Compound & Space group & System & Method & Remark & Result & measured \\
\hline
lithium copper gallium selenide (LiCuGa$_2$Se$_4$) & #121 & on the lattice of LiCuAl2Se4 & PET-OMat-S (machine-learned potential) & without LO-TO splitting & highest zone-center phonon 377 cm-1 & - \\
calcium magnesium selenide (CaMgSe$_2$) & #63 & - & DFT (LDA) & - & highest zone-centre vibration of the computed cell 314.3 cm⁻¹ & - \\
Pb3CdSn2Te6 & Amm2 & - & DFT-r2SCAN & - & lattice constant a 6.427 Å; lattice constant b 6.434 Å; lattice constant c 19.18 Å; density 7.271 g/cm³; mean distance to the nearest neighbour 3.109 Å & - \\
ordered Ta$_{1.5}$Nb$_{0.5}$Ru & #38 & - & DFT-PBEsol & - & formation energy -0.2 eV/atom & - \\
Zr$_2$BTe & #166 & - & DFT-HSE06 & - & theoretical band gap 0.0 eV & - \\
NiAs-type PdTe & - & - & sX-LDA & - & theoretical band gap 0.0 eV & band gap = 0 eV (a metal, no gap) \\
ScSb$_3$SeTe$_5$ & #160 & - & optB88-vdW & - & theoretical band gap 0.3 eV & - \\
La3SnO & Pm-3m & - & DFT-r2SCAN & - & bulk modulus 75 GPa & - \\
V9TiRe2 & Cmmm & - & DFT (LDA) & - & density of states within about 0.4 eV of the Fermi level 1.245 states/eV per atom & - \\
Al2PBi & I-42d & +1.5% uniaxial strain along [001] & PET-OMat-S (machine-learned potential) & - & energy relative to the unstrained cell 1.114 meV/atom; uniaxial stress, positive in tension 0.896 GPa & - \\
strontium scandium titanium oxide (SrSc$_2$TiO$_6$) & #164 & - & DFT-PBEsol & - & formation energy -3.1 eV/atom & - \\
β-GaS & - & -2.25% uniaxial strain along [0001], other dimensions held & HSE06+D3(BJ) & - & theoretical smallest direct gap 2.619 eV & unstrained GaS (hexagonal, P63/mmc): smallest direct gap = 3.05 eV \\
magnesium titanium oxide (Mg$_2$TiO$_4$) & #12 & - & QSGW & - & theoretical smallest direct gap 6.098 eV & - \\
Pt-Ag compound PtAg$_5$ & #65 & - & EAM (force field) & - & bulk modulus 119 GPa & - \\
rubidium potassium cadmium phosphide (RbKCd$_2$P$_2$) & #164 & - & optB88-vdW & doubtful: it includes the strain energy of another functional's geometry & formation energy -0.5 eV/atom & - \\
Mo-Ni-Al compound Mo$_2$NiAl$_3$ & #166 & - & DFT-PBEsol & - & formation energy -0.3 eV/atom & - \\
magnesium tantalum antimonide (MgTaSb) & #129 & - & MS-B86bl & - & density of states within about 0.2 eV of the Fermi level 0.729 states/eV per atom & - \\
Au$_2$Ag$_4$Y$_4$CaSr & #44 & - & r²SCAN+SOC & - & formation energy -0.5 eV/atom & - \\
nickel telluride (NiTe$_2$) & #58 & - & DFT-r2SCAN & - & lowest optical phonon at the zone centre (negative if imaginary) 65.29 cm⁻¹ & - \\
In-Ti-Ga compound InTiGa$_2$ & #123 & - & DFT-r2SCAN & - & density 7.213 g/cm³; mean distance to the nearest neighbour 2.885 Å; lattice constant a 4.183 Å; lattice constant c 3.976 Å; mean distance from the In site to its 12 nearest neighbours 2.910 Å & - \\
V-Mo-Pd compound VMoPd & #129 & - & PET-OMAD-S (machine-learned potential) & without LO-TO splitting & highest zone-center phonon 261 cm-1 & - \\
Ta-Ru-Fe-Zn compound TaRuFeZn & #44 & - & DFT-HSE06 & doubtful: it relaxed to a cell whose proportions differ from the given one's by over 8% & density of states within about 0.4 eV of the Fermi level 0.391 states/eV per atom; spin polarisation near the Fermi level -23.53 %; largest spin moment on one atom 2.430 μB & - \\
Ca2HgO2Cl2 & C2/m & - & MACE-MPA-0+D3(BJ) (machine-learned potential) & - & volume 21 Å³/atom & - \\
NiAs-type TiS & - & -2.4% uniaxial strain along [1-100] & r²SCAN+rVV10 & - & density of states within about 0.2 eV of the Fermi level 0.519 states/eV per atom; mean Fermi velocity 2.804 10⁵ m/s; energy relative to the unstrained cell 3.896 meV/atom; uniaxial stress, positive in tension -3.955 GPa & - \\